First-principles data

HSE06 hybrid DFT run on NaBaHgBi [F-43m] finished: cell parameter a = 8.157 Å, ρ = 6.974 g cm⁻³, average nearest-neighbor distance = 3.532 Å
r2SCAN meta-GGA run on lanthanum tin oxide La6Sn3O2 [I4/mmm], +0.8% biaxial strain in the (001) plane finished: cell parameter a = 4.959 Å, lattice constant c = 26.40 Å, ρ = 6.247 g cm⁻³, average nearest-neighbor distance = 2.723 Å, minimum distance from La to its nearest neighbors = 2.434 Å, longest center-to-vertex distance in the La coordination polyhedron = 2.540 Å
DFT (PBEsol) run on intermetallic ZrRuFeAl [F-43m] finished: cell parameter a = 6.119 Å, ρ = 7.974 g cm⁻³, average nearest-neighbor distance = 2.650 Å
HSE06 hybrid DFT run on Cd7BeS6Se2 [P3m1], +1% biaxial strain in the (11-20) plane finished: cell parameter a = 4.140 Å, lattice constant c = 27.41 Å, ρ = 4.729 g cm⁻³, average nearest-neighbor distance = 2.491 Å, minimum distance from Cd to its nearest neighbors = 2.541 Å, longest center-to-vertex distance in the Cd coordination polyhedron = 2.661 Å
r2SCAN meta-GGA run on strontium ruthenium oxide SrRuO3 [P63mc], at 10 GPa finished: cell parameter a = 5.334 Å, lattice constant c = 4.952 Å, ρ = 6.443 g cm⁻³, average nearest-neighbor distance = 2.101 Å, minimum distance from Ru to its nearest neighbors = 1.965 Å, longest center-to-vertex distance in the Ru coordination polyhedron = 1.981 Å; vs experimental value: SrRuO3 (orthorhombic, Pnma) at ambient pressure: density 6.484 g/cm³
HSE06+D3 run on C6H6AlIO2 [P-1] finished: cell parameter a = 5.278 Å, unit-cell parameter b = 7.699 Å, lattice constant c = 10.24 Å, ρ = 2.196 g cm⁻³, average nearest-neighbor distance = 1.200 Å
r²SCAN+D3(BJ) run on C2H6N10S2 [P-1], at 3 GPa finished: cell parameter a = 5.388 Å, unit-cell parameter b = 5.575 Å, lattice constant c = 6.756 Å, ρ = 2.075 g cm⁻³, average nearest-neighbor distance = 1.249 Å, minimum distance from N to its nearest neighbors = 1.034 Å
HSE06 hybrid DFT run on lanthanum nickel platinum oxide La4Ni3PtO10 [P-1] finished: cell parameter a = 5.587 Å, unit-cell parameter b = 5.615 Å, lattice constant c = 7.592 Å, ρ = 7.633 g cm⁻³, average nearest-neighbor distance = 2.041 Å, minimum distance from Ni to its nearest neighbors = 1.871 Å
r²SCAN+rVV10 run on GeSn2Zn3O6 [P4mm], at 1 GPa finished: cell parameter a = 3.800 Å, lattice constant c = 11.80 Å, ρ = 5.869 g cm⁻³, average nearest-neighbor distance = 2.036 Å, minimum distance from Ge to its nearest neighbors = 2.106 Å, longest center-to-vertex distance in the Ge coordination polyhedron = 2.106 Å
HSE06 hybrid DFT run on hafnium oxide HfO2 [Pbcn], +1.5% uniaxial strain along [001] finished: cell parameter a = 4.833 Å, unit-cell parameter b = 5.716 Å, lattice constant c = 5.284 Å, ρ = 9.577 g cm⁻³, average nearest-neighbor distance = 2.037 Å, minimum distance from Hf to its nearest neighbors = 2.037 Å; vs experimental value: unstrained HfO2 (phase not stated): density 10.2 g/cm³
r²SCAN+D3(BJ) run on C4H8N3O4As [P1] finished: cell parameter a = 4.569 Å, lattice constant c = 6.685 Å, ρ = 2.050 g cm⁻³, average nearest-neighbor distance = 1.175 Å, minimum distance from As to its nearest neighbors = 1.497 Å, longest center-to-vertex distance in the As coordination polyhedron = 1.732 Å
r2SCAN meta-GGA run on intermetallic RhAu8 [I4/mmm], +3% uniaxial strain along [001] finished: cell parameter a = 8.524 Å, lattice constant c = 4.260 Å, ρ = 18.01 g cm⁻³, average nearest-neighbor distance = 2.808 Å, minimum distance from Rh to its nearest neighbors = 2.817 Å, longest center-to-vertex distance in the Rh coordination polyhedron = 2.907 Å
HSE06 hybrid DFT run on MgGaAlSe2STe [P1] finished: cell parameter a = 5.733 Å, unit-cell parameter b = 5.956 Å, lattice constant c = 6.694 Å, ρ = 3.948 g cm⁻³, average nearest-neighbor distance = 2.387 Å
DFT (PBEsol) run on NaMnAs [P4/nmm], at 4.5 GPa finished: cell parameter a = 3.732 Å, lattice constant c = 6.976 Å, ρ = 5.224 g cm⁻³, average nearest-neighbor distance = 2.527 Å, mean Na-site bond distance (CN = 8) = 2.970 Å; vs experimental value: NaMnAs (Cu2Sb type, P4/nmm) at ambient pressure: density 4.09 g/cm³ (measured density)
HSE06+D3 run on C5H3I2N [Fmm2] finished: cell parameter a = 6.998 Å, unit-cell parameter b = 17.27 Å, lattice constant c = 6.224 Å, ρ = 2.921 g cm⁻³, average nearest-neighbor distance = 1.332 Å, minimum distance from I to its nearest neighbors = 2.098 Å; vs experimental value: a = 6.804, b = 17.011, c = 6.196 Å (148 K, diffraction, on the paper's own axes)
HSE06 hybrid DFT run on scheelite-type ZrSiO4 finished: cell parameter a = 4.730 Å, lattice constant c = 10.49 Å, ρ = 5.188 g cm⁻³, average nearest-neighbor distance = 1.731 Å, minimum distance from Si to its nearest neighbors = 1.648 Å, longest center-to-vertex distance in the Si coordination polyhedron = 1.648 Å; vs experimental value: a = 4.712 Å (scheelite), density 5.19 g/cm³ (scheelite type)
HSE06 hybrid DFT run on H8N2ClF [F-43m] finished: cell parameter a = 7.270 Å, ρ = 1.565 g cm⁻³, average nearest-neighbor distance = 1.212 Å, minimum distance from F to its nearest neighbors = 2.114 Å, longest center-to-vertex distance in the F coordination polyhedron = 2.114 Å
r2SCAN meta-GGA run on titanium vanadium boride Ti3VB4 [Cm] finished: cell parameter a = 6.432 Å, unit-cell parameter b = 6.041 Å, lattice constant c = 4.486 Å, ρ = 4.853 g cm⁻³, average nearest-neighbor distance = 2.058 Å, interaxial angle β in the conventional cell = 111.0 °
r2SCAN meta-GGA run on RuAl2 [I4/mmm], +0.5% uniaxial strain along [001] finished: cell parameter a = 3.118 Å, lattice constant c = 8.481 Å, ρ = 6.247 g cm⁻³, average nearest-neighbor distance = 2.584 Å, minimum distance from Al to its nearest neighbors = 2.584 Å, longest center-to-vertex distance in the Al coordination polyhedron = 3.118 Å; vs experimental value: unstrained RuAl2 (Fddd): density 6.206 g/cm³ (X-ray)
r2SCAN meta-GGA run on Au2CuAlTe4 [Aem2], at 1.5 GPa finished: cell parameter a = 8.584 Å, unit-cell parameter b = 8.549 Å, lattice constant c = 12.17 Å, ρ = 7.397 g cm⁻³, average nearest-neighbor distance = 2.592 Å, minimum distance from Cu to its nearest neighbors = 2.531 Å
r2SCAN meta-GGA run on lanthanum tungsten oxide LaWO4 [C2/c], -1% biaxial strain in the (010) plane finished: cell parameter a = 6.926 Å, unit-cell parameter b = 11.75 Å, lattice constant c = 5.071 Å, ρ = 7.916 g cm⁻³, average nearest-neighbor distance = 1.989 Å, minimum distance from O to its nearest neighbors = 1.851 Å
r2SCAN meta-GGA run on Ag5SbO4Se [P4/nmm] finished: cell parameter a = 7.241 Å, lattice constant c = 7.262 Å, ρ = 7.013 g cm⁻³, average nearest-neighbor distance = 2.170 Å
r2SCAN meta-GGA run on NaCl-type GaP finished: cell parameter a = 5.114 Å, ρ = 5.000 g cm⁻³, average nearest-neighbor distance = 2.557 Å; vs experimental value: GaP (F-43m): density 4.13 g/cm³ (theoretical density)
r2SCAN meta-GGA run on BeHg3SeTe3 [Amm2], at 2 GPa finished: cell parameter a = 4.336 Å, unit-cell parameter b = 8.721 Å, lattice constant c = 12.41 Å, ρ = 7.593 g cm⁻³, average nearest-neighbor distance = 2.549 Å, minimum distance from Be to its nearest neighbors = 2.430 Å
DFT (PBEsol) run on strontium bismuth oxide Sr4Bi2O [I4mm] finished: cell parameter a = 4.962 Å, lattice constant c = 17.52 Å, ρ = 6.037 g cm⁻³, average nearest-neighbor distance = 2.877 Å
r2SCAN meta-GGA run on Zn3Hg3Se5Te [C2/m] finished: cell parameter a = 12.97 Å, unit-cell parameter b = 5.596 Å, lattice constant c = 8.069 Å, ρ = 7.936 g cm⁻³, average nearest-neighbor distance = 2.609 Å, interaxial angle β in the conventional cell = 109.4 °
r2SCAN meta-GGA run on γ-Cu3Sn [Fm-3m] finished: cell parameter a = 6.088 Å, ρ = 9.105 g cm⁻³, average nearest-neighbor distance = 2.636 Å; vs experimental value: a = 6.117 Å (D0_3); Cu3Sn (orthorhombic Cu3Ti type, Pmmn): density 8.9 g/cm³
DFT (PBEsol) run on manganese iron germanide MnFeGe2 [P4/mmm], P4/mmm order with 67% unlike pairs finished: cell parameter a = 4.071 Å, lattice constant c = 2.859 Å, ρ = 8.972 g cm⁻³, average nearest-neighbor distance = 2.487 Å
r2SCAN meta-GGA run on Ga4Al2P3As3 [Pm] finished: cell parameter a = 6.810 Å, unit-cell parameter b = 3.937 Å, lattice constant c = 9.634 Å, ρ = 4.182 g cm⁻³, average nearest-neighbor distance = 2.392 Å, interaxial angle β in the conventional cell = 90.06 °
r2SCAN meta-GGA run on nickel germanide NiGe2 [Cmce], +2% biaxial strain in the (010) plane finished: cell parameter a = 11.05 Å, unit-cell parameter b = 5.661 Å, lattice constant c = 5.838 Å, ρ = 7.419 g cm⁻³, average nearest-neighbor distance = 2.504 Å, minimum distance from Ge to its nearest neighbors = 2.502 Å; vs experimental value: NiGe2 (Cmce): a = 10.83, b = 5.763, c = 5.762 Å (on the paper's own axes)
r2SCAN meta-GGA run on intermetallic Nb3Au2 [I4/mmm] finished: cell parameter a = 3.401 Å, lattice constant c = 15.29 Å, ρ = 12.63 g cm⁻³, average nearest-neighbor distance = 2.844 Å; vs experimental value: a = 3.38, c = 15.18 Å (diffraction)
DFT (PBEsol) run on intermetallic Rh2Co3 [I4/mmm] finished: cell parameter a = 2.597 Å, lattice constant c = 17.39 Å, ρ = 10.83 g cm⁻³, average nearest-neighbor distance = 2.483 Å